Simulation summary

formula & space group & system & experimental value & theory & remark & result \\
\hline
SnSb$_2$Se$_2$Te$_2$ & - & ultrathin sheet, +3.2% uniaxial strain along a shortest lattice vector, other dimensions held & - & r2SCAN & doubtful & ionisation energy 4.72 eV \\
RuSrO$_3$ & No. 127 & - & - & LDA & doubtful & spin polarisation in the vicinity of the Fermi level -17.87 % \\
Al$_5$GaSb$_3$As$_3$ & No. 6 & - & - & PBEsol & - & lattice constant a 7.250 Å; b lattice parameter 4.189 Å; unit-cell edge length c 10.25 Å; crystal density 4.239 g/cm3; average nearest-neighbor distance ⟨d$_{NN}$⟩ 2.529 Å; cell angle beta (conventional cell) 90.02 deg \\
RuTa & No. 123 & - & - & LDA & - & near-Fermi-level density of states (DOS, window half-width ≈ 0.2 eV) 0.962 states/eV per atom; mean Fermi velocity ⟨v$_F$⟩ 5.204 10⁵ m/s \\
Al$_6$Zn$_3$Nb$_4$Si$_3$ & No. 25 & - & - & PET-OMat-S (machine-learned potential) & - & ΔH$_f$ -0.33 eV/atom \\
Ba2PbAs2 & Cmc21 & - & - & MACE-MPA-0 (machine-learned potential) & - & K$_0$ 31 GPa \\
Ga$_3$Au & No. 194 & - & - & PBEsol & - & ΔH$_f$ -0.05 eV/atom \\
SiGe & Imm2 & -2% biaxial strain in the (001) plane & - & SevenNet-0 (machine-learned potential) & - & minimum optical phonon frequency ω$_{min}$ at the Γ point (imaginary modes negative) 71.89 1/cm \\
ordered Sc$_{0.8}$In$_{0.2}$N & No. 12 & - & - & PBEsol & - & lattice constant a 10.55 Å; b lattice parameter 3.197 Å; unit-cell edge length c 7.801 Å; crystal density 5.278 g/cm3; average nearest-neighbor distance ⟨d$_{NN}$⟩ 2.212 Å; cell angle beta (conventional cell) 119.3 deg \\
cubic CaF$_2$ & - & +6.75% shear strain between [001] and [110] & - & r2SCAN & doubtful & hole conductivity effective mass (directional harmonic mean) 1.997 m_e \\
ordered AlAs$_{0.5}$Sb$_{0.5}$ & No. 46 & - & - & PBE & doubtful: it includes the strain energy of another functional's geometry & ΔH$_f$ -0.29 eV/atom \\
β-ReCl4 & P2/c & +1% uniaxial strain along [001] & ReCl4 (P2/c): a = 6.362, b = 6.273, c = 12.165 Å (X-ray diffraction, on the paper's own axes) & PBE+D3(BJ) & - & lattice constant a 6.097 Å; b lattice parameter 6.514 Å; unit-cell edge length c 12.25 Å; crystal density 4.507 g/cm3; average nearest-neighbor distance ⟨d$_{NN}$⟩ 2.339 Å; d$_{min}$(Cl–first shell) 2.276 Å \\
CuMgSrAs$_2$ & No. 156 & - & - & RPBE & - & V/N 24.1 A^3/atom \\
Ag$_3$SBr & No. 146 & on the lattice of Ag3SI & - & r2SCAN & - & average nearest-neighbor distance ⟨d$_{NN}$⟩ 2.625 Å; average distance from the Br site to its 6 nearest neighbors 3.077 Å \\
Ru$_2$B$_3$ & No. 194 & -1% biaxial strain in the (10-10) plane & unstrained Ru2B3 (hexagonal, P63/mmc): a = 2.905, c = 12.81 Å, density = 8.32 g/cm³ (theoretical density from lattice) & r2SCAN & - & unit-cell edge length c 12.66 Å; crystal density 8.416 g/cm3; average nearest-neighbor distance ⟨d$_{NN}$⟩ 2.040 Å; d$_{min}$(B–first shell) 1.849 Å; longest B bond length in the first coordination shell 2.185 Å; lattice strain Δd/d$_0$ of the (10-10) planes 0.773 % \\
Ga$_2$InBSb$_4$ & No. 25 & - & - & PET-OMat-S (machine-learned potential) & without LO-TO splitting & highest Γ-point phonon frequency 450 1/cm \\